Simulation summary

crystal, symmetry, system, expt., theory, volume per atom [Å^3/atom]
GaZn2LiS4, "I-42m, #121", pressure: 15 GPa, -, DFT-PBEsol, 16.4
Zr3Si3N8, "R-3m, #166", -, -, DFT-PBEsol, 10.8
Zn3Zr2Si, "Pmm2, #25", -, -, DFT-PBEsol, 16.2
InGaAsP, P-4m2, -, -, PET-OMat-S (machine-learned potential), 25.1
ordered Ge0.1Sn0.9, "R3m, #160", -, -, DFT-HSE06, 33.9
MgWPd6, P4/mmm, -, -, DFT-PBEsol, 14.7
AlMo2W, "P42/mmc, #131", -, -, PET-OMAD-S (machine-learned potential), 15.0
ordered Cd0.6Hg0.4Se, "R3m, #160", (10-10)-plane biaxial strain: -1%, -, PBEsol+D3(BJ), 28.1
BNbO4, "F-43m, #216", (001)-plane biaxial strain: +2%, unstrained BNbO4 (I41/amd): volume 8.81 Å³/atom (diffraction), SevenNet-0 (machine-learned potential), 18.8
TiPd2In, Fm-3m, -, -, DFT-PBEsol, 16.1
Ti2SiN, P63/mmc, -, -, r²SCAN-L, 12.3
Zr2N, "R-3m, #166", -, -, PET-OMat-S (machine-learned potential), 16.4